Computed values

distorted inverse spinel LiCuVO$_4$ | revPBE (remark: it relaxed far from the starting structure) | cell parameter a: 5.564 angstrom | unit cell dimension b: 5.619 angstrom | c: 11.448 angstrom [observed: a = 5.652, b = 5.81, c = 8.75 Å (diffraction, on the paper's own axes)]
Na3VB6O13 (P212121) | r2SCANh | cell parameter a: 7.643 angstrom | unit cell dimension b: 10.162 angstrom | c: 12.441 angstrom [observed: a = 7.736, b = 10.188, c = 12.57 Å (273 K, diffraction, on the paper's own axes)]
Heusler Ru$_2$MnSi | HSE06 | cell parameter a: 5.887 angstrom [observed: a = 5.887 Å (L21, 298 K)]
V$_2$AlC MAX phase (P6$_3$/mmc) | PBE | cell parameter a: 2.906 angstrom | c: 13.132 angstrom [observed: a = 2.913, c = 13.14 Å (H phase (Cr2AlC type))]
Sn$_2$Ta$_2$O$_7$ (Fd$\bar{3}$m) | optB86b-vdW | cell parameter a: 10.657 angstrom [observed: a = 10.47 Å (diffraction)]
K$_3$NaSn$_3$Se$_8$ (P4/nbm) | LAK | cell parameter a: 8.286 angstrom | c: 13.885 angstrom
BaH2 (Pnma) | r2SCAN+D4 | cell parameter a: 6.754 angstrom | unit cell dimension b: 4.133 angstrom | c: 7.817 angstrom [observed: a = 6.81, b = 4.168, c = 7.87 Å (powder X-ray diffraction, on the paper's own axes)]
Sr2Nb2O7 (Cmc21) | PBE0 | cell parameter a: 3.942 angstrom | unit cell dimension b: 27.013 angstrom | c: 5.726 angstrom [observed: a = 3.933, b = 26.726, c = 5.683 Å (on the paper's own axes)]